Calculated properties

BaTaSbO<sub>6</sub> in P-31c was studied in r2SCAN, where its electrons per atom (filled shells, Sb 5p) equals 1.0, its band centre from the valence band top (filled shells, Sb 5p) equals -4.11 eV, its electrons per atom (filled shells, O 2p) equals 5.0 and its band centre from the valence band top (filled shells, O 2p) equals -1.80 eV.

Within r2SCAN, SrGa<sub>2</sub>O<sub>4</sub> in P2<sub>1</sub>/c is found to have a hole mass (along a) of 39 m_e.

Mn2(BO3)F in Pnma was studied in r²SCAN+U, where its volume equals 11.0 Å³/atom.

Within HSE06, Ca<sub>6</sub>Si<sub>2</sub>NF in Fm-3m is found to have a calculated band gap of 0.67 eV.

In the lab, La21Fe8Sn7C12 (Fm-3m) shows a volume of 23.84 Å³/atom (293 K, diffraction). Within r2SCAN, La<sub>21</sub>Fe<sub>8</sub>Sn<sub>7</sub>C<sub>12</sub> in Fm-3m is found to have a volume of 23.6 Å³/atom.

Within r²SCAN+rVV10, KTl<sub>2</sub>BSe<sub>3</sub> in P2<sub>1</sub>/m is found to have a mean Bader basin volume (K) of 21.4 Å³, a mean Bader basin volume (Tl) of 31.2 Å³, a mean Bader basin volume (B) of 7.7 Å³ and a mean Bader basin volume (Se) of 33.4 Å³.

NiGa2Cl8 in C2/c was studied in r²SCAN+U+rVV10, where its band centre from the valence band top (filled shells, Cl 3p) equals -1.64 eV.

Within r2SCAN, Sc<sub>4</sub>RuPd<sub>2</sub>In in R-3m is found to have an electrons per atom (filled shells, In 5s) of 1.3, a band centre from the Fermi level (filled shells, In 5s) of -5.94 eV, an electrons per atom (filled shells, In 5p) of 2.7 and a band centre from the Fermi level (filled shells, In 5p) of -2.30 eV.

Within r2SCAN, YV<sub>6</sub>Sn<sub>6</sub> in P6/mmm is found to have a colour CIELAB (L*) of 73, a colour CIELAB (a*) of 2, a colour CIELAB (b*) of 3 and a colour CIELAB (C*) of 3.

Within r2SCAN, β-MgAgSb is found to have an interband ε2 (0.5 eV) of 3.5, an interband ε2 (0.75 eV) of 1.9, an interband ε2 (1 eV) of 2.3, an interband ε2 (1.25 eV) of 8.4, an interband ε2 (1.5 eV) of 7.1 and an interband ε2 (2 eV) of 21.

Within r2SCAN, Ni9Al2Te in P4/mmm is found to have a log moment slope with log volume of 3.42 and a hydrostatic bulk modulus of 188 GPa.

Li2InVF6 in P1 was studied in r²SCAN+U, where its volume equals 14.0 Å³/atom.